We ran GGA-PBEsol on HgSe (R3m) (with the lattice vectors of CdSe) and found that its elastic tensor component C$_{44}$ is 10.98 GPa, its VRH Poisson's ratio is 0.397, its longitudinal wave speed c$_L$ in a polycrystal is 3.041 km s⁻¹, its transverse wave speed c$_T$ in a polycrystalline solid is 1.257 km s⁻¹ and its elastic-constant Debye temperature T$_D$ is 139.1 K. In experiments on unstrained HgSe (F-43m), the Poisson's ratio is 0.361 (isotropic average of measured elastic constants). In experiments on unstrained HgSe (sphalerite, F-43m), the Debye temperature is 153 K (0 K).
We ran PET-OMat-S (machine-learned potential) on ZrGeSi$_4$N$_8$ (I$\bar{4}$) (remark: doubtful: the cell is unstable against strain in DFT) and found that its elastic tensor component C$_{44}$ is 128.2 GPa, its VRH Poisson's ratio is 0.328, its longitudinal wave speed c$_L$ in a polycrystal is 8.626 km s⁻¹, its transverse wave speed c$_T$ in a polycrystalline solid is 4.362 km s⁻¹ and its elastic-constant Debye temperature T$_D$ is 654.1 K.
We ran PET-OMat-S (machine-learned potential) on TiTa$_3$Co$_8$ (P3m1) and found that its elastic tensor component C$_{44}$ is 69.75 GPa, its VRH Poisson's ratio is 0.300, its longitudinal wave speed c$_L$ in a polycrystal is 5.283 km s⁻¹, its transverse wave speed c$_T$ in a polycrystalline solid is 2.826 km s⁻¹ and its elastic-constant Debye temperature T$_D$ is 404.7 K.
We ran GGA-PBEsol on CrRuIrGa (R3m) and found that its elastic tensor component C$_{44}$ is 120.1 GPa, its max. atomic spin moment m$_s$ is 2.170 μB, its VRH Poisson's ratio is 0.282, its longitudinal wave speed c$_L$ in a polycrystal is 5.793 km s⁻¹, its transverse wave speed c$_T$ in a polycrystalline solid is 3.190 km s⁻¹ and its elastic-constant Debye temperature T$_D$ is 447.3 K.
We ran PET-OMat-S (machine-learned potential) on Ru2Ni9As (P4/mmm) and found that its elastic tensor component C$_{44}$ is 87.96 GPa, its VRH Poisson's ratio is 0.343, its longitudinal wave speed c$_L$ in a polycrystal is 5.390 km s⁻¹, its transverse wave speed c$_T$ in a polycrystalline solid is 2.635 km s⁻¹ and its elastic-constant Debye temperature T$_D$ is 389.2 K.
We ran PET-OMat-S (machine-learned potential) on PdNi$_3$Au$_3$In$_3$ (P3m1) and found that its elastic tensor component C$_{44}$ is 25.04 GPa, its VRH Poisson's ratio is 0.403, its longitudinal wave speed c$_L$ in a polycrystal is 3.527 km s⁻¹, its transverse wave speed c$_T$ in a polycrystalline solid is 1.424 km s⁻¹ and its elastic-constant Debye temperature T$_D$ is 183.9 K.
We ran GGA-PBEsol on ScPdLiAl (F$\bar{4}$3m) (with the lattice vectors of ScNiLiAl) and found that its elastic tensor component C$_{44}$ is 81.37 GPa, its VRH Poisson's ratio is 0.308, its longitudinal wave speed c$_L$ in a polycrystal is 6.446 km s⁻¹, its transverse wave speed c$_T$ in a polycrystalline solid is 3.393 km s⁻¹ and its elastic-constant Debye temperature T$_D$ is 465.3 K.
When SrEu$_4$Mg (P4/mmm) is calculated with MACE-MPA-0 (machine-learned potential), the elastic tensor component C$_{44}$ is 16.69 GPa, the VRH Poisson's ratio is 0.213, the longitudinal wave speed c$_L$ in a polycrystal is 2.470 km s⁻¹, the transverse wave speed c$_T$ in a polycrystalline solid is 1.492 km s⁻¹ and the elastic-constant Debye temperature T$_D$ is 141.2 K.
We ran PET-OMat-S (machine-learned potential) on Al$_3$Ga$_3$Sb$_4$As$_2$ (P3m1) and found that its elastic tensor component C$_{44}$ is 27.18 GPa, its VRH Poisson's ratio is 0.249, its H$_V$ (empirical estimate) is 4.595 GPa, its longitudinal wave speed c$_L$ in a polycrystal is 4.455 km s⁻¹, its transverse wave speed c$_T$ in a polycrystalline solid is 2.575 km s⁻¹ and its elastic-constant Debye temperature T$_D$ is 280.4 K.
We ran SevenNet-0 (machine-learned potential) on LaAsS4 (I41/a) and found that its elastic tensor component C$_{44}$ is 18.50 GPa, its VRH Poisson's ratio is 0.362, its longitudinal wave speed c$_L$ in a polycrystal is 4.522 km s⁻¹, its transverse wave speed c$_T$ in a polycrystalline solid is 2.102 km s⁻¹ and its elastic-constant Debye temperature T$_D$ is 245.3 K.
When Ga$_4$BAs$_4$Sb (R3m) is calculated with PET-MAD-S 1.6 (machine-learned potential), the elastic tensor component C$_{44}$ is 40.68 GPa, the VRH Poisson's ratio is 0.239, the H$_V$ (empirical estimate) is 6.520 GPa, the longitudinal wave speed c$_L$ in a polycrystal is 4.848 km s⁻¹, the transverse wave speed c$_T$ in a polycrystalline solid is 2.838 km s⁻¹ and the elastic-constant Debye temperature T$_D$ is 334.2 K.
We ran GGA-PBEsol on MoTlF6 (R-3) and found that its elastic tensor component C$_{44}$ is 2.12 GPa and its max. atomic spin moment m$_s$ is 0.596 μB.
We ran MACE-MPA-0 (machine-learned potential) on Ba$_2$CuO$_2$ClBr (I4mm) and found that its elastic tensor component C$_{44}$ is 19.73 GPa, its VRH Poisson's ratio is 0.270, its longitudinal wave speed c$_L$ in a polycrystal is 3.786 km s⁻¹, its transverse wave speed c$_T$ in a polycrystalline solid is 2.126 km s⁻¹ and its elastic-constant Debye temperature T$_D$ is 249.8 K.
When TaPd$_8$ (I4/mmm) is calculated with SevenNet-0 (machine-learned potential), the elastic tensor component C$_{44}$ is 57.91 GPa, the VRH Poisson's ratio is 0.386, the longitudinal wave speed c$_L$ in a polycrystal is 4.237 km s⁻¹, the transverse wave speed c$_T$ in a polycrystalline solid is 1.824 km s⁻¹ and the elastic-constant Debye temperature T$_D$ is 245.6 K.
When Ni$_5$Pd$_2$Zn (I4/mmm) is calculated with MACE-MPA-0 (machine-learned potential), the elastic tensor component C$_{44}$ is 111.0 GPa, the VRH Poisson's ratio is 0.318, the longitudinal wave speed c$_L$ in a polycrystal is 5.308 km s⁻¹, the transverse wave speed c$_T$ in a polycrystalline solid is 2.743 km s⁻¹ and the elastic-constant Debye temperature T$_D$ is 395.1 K.
We ran EAM (force field) on Ni$_4$Ag$_5$Cu (P4/mmm) and found that its elastic tensor component C$_{44}$ is 58.17 GPa, its VRH Poisson's ratio is 0.365, its longitudinal wave speed c$_L$ in a polycrystal is 4.267 km s⁻¹, its transverse wave speed c$_T$ in a polycrystalline solid is 1.968 km s⁻¹ and its elastic-constant Debye temperature T$_D$ is 269.9 K.